Simulation summary

TPSS run on CdF6Pt [#148] finished: calculated lowest direct bandgap = 2.491 eV
r2SCAN50 run on Al2BInN4 [#111], at 5 GPa finished: calculated lowest direct bandgap = 6.402 eV
ωB97X run on CaGeTe2 [P4/mmm] finished: calculated lowest direct bandgap = 4.539 eV
GW (G0W0 from HSE06) run on GeNaO4Sc [#82] finished: calculated lowest direct bandgap = 6.979 eV
HISS run on Cl2O2Sr2Zn [#139] finished: calculated lowest direct bandgap = 5.743 eV, hole effective mass mh* harmonically averaged over directions = 0.667 m_e, VRH shear modulus G = 36.80 GPa, VRH Young's modulus = 92.54 GPa, stiffness matrix element C11 = 138.8 GPa, stiffness matrix element C12 = 86.75 GPa
LDA run on CaWO4 [P2/c] finished: calculated lowest direct bandgap = 3.381 eV
GGA-PBEsol run on Cd4SSeTe2 [#121], cell parameters taken from Hg4SSeTe2 finished: calculated lowest direct bandgap = 0.399 eV
HISS run on BaAs2Sb [C2/m] finished: calculated lowest direct bandgap = 1.367 eV, hole effective mass mh* harmonically averaged over directions = 0.861 m_e
HSE06 run on Mg2O4Zr [#74] finished: calculated lowest direct bandgap = 5.536 eV
HSE06+D3 run on N2O2Pt [#166] finished: calculated lowest direct bandgap = 4.012 eV
revTPSS run on HgMg3O4 [#65] finished: calculated lowest direct bandgap = 1.104 eV
mTASK run on S6SnTiZr [#156], +2% [11-20] uniaxial strain (remark: doubtful: the differences between the cells may be largely numerical noise or rounding) finished: calculated lowest direct bandgap = 1.248 eV
MGGAC run on Br2IIn [#194], cell parameters taken from GaBr2I finished: calculated lowest direct bandgap = 1.082 eV
LMBJ run on F2Lu2OSe [#166] finished: calculated lowest direct bandgap = 4.546 eV
DD-RSH-CAM run on F2ILa [#166] finished: calculated lowest direct bandgap = 6.106 eV
HSE03 run on Cd2O3Sr [#71], cell parameters taken from SrZn2O3 finished: calculated lowest direct bandgap = 2.450 eV
HSE06 run on MgO8P2Pb [#12], cell parameters taken from MgSnP2O8 finished: calculated lowest direct bandgap = 2.946 eV
HSE06 run on lithium indium ditelluride [#164], at 2 GPa finished: calculated lowest direct bandgap = 1.571 eV [lab value: LiInTe2 (tetragonal, I-42d) at ambient pressure: band gap = 1.5 eV (direct)]
GW (G0W0 from HSE06) run on Al2As6Ga5Sb [#160] finished: calculated lowest direct bandgap = 0.987 eV
HSE06 run on FLaO3Te [#2] finished: calculated lowest direct bandgap = 5.170 eV
HSE06 run on Cl4FLi5 [#166] finished: calculated lowest direct bandgap = 7.011 eV
LDA (VWN) run on Bi2Ge2S5 [#164] finished: calculated lowest direct bandgap = 0.589 eV
GW (G0W0 from PBE) run on SiSn [#24] finished: calculated lowest direct bandgap = 0.645 eV
GLLB-SC run on CuAu-ordered AlAs2Ga [#115], (100)-plane biaxial strain: -0.75% finished: calculated lowest direct bandgap = 1.828 eV
DSH run on silicon(IV) selenide [#140] finished: calculated lowest direct bandgap = 3.208 eV
HSE06 run on BaCdOS [#186] finished: calculated lowest direct bandgap = 3.049 eV
LDA run on zinc metasilicate [#38], cell parameters taken from ZnGeO3 finished: calculated lowest direct bandgap = 2.693 eV
GGA-PBEsol run on GaInSSe2 [#9] finished: calculated lowest direct bandgap = 0.984 eV
PBEsol0 run on Zr2TiSiO8 [Imm2] finished: calculated lowest direct bandgap = 4.691 eV
r2SCAN+rVV10 run on NOV [#109], cell parameters taken from NbNO finished: calculated lowest direct bandgap = 0.898 eV
GGA-PBEsol run on Ag3Br3Fr2I2 [#12] finished: calculated lowest direct bandgap = 2.136 eV
DD-RSH-CAM run on wurtzite ZnTe [P63mc], +1% biaxial strain in the (11-20) plane finished: calculated lowest direct bandgap = 2.358 eV [lab value: ZnTe (P63mc): band gap = 2.3 eV (nanostructure, micro-photoluminescence of single nanowires at room temperature)]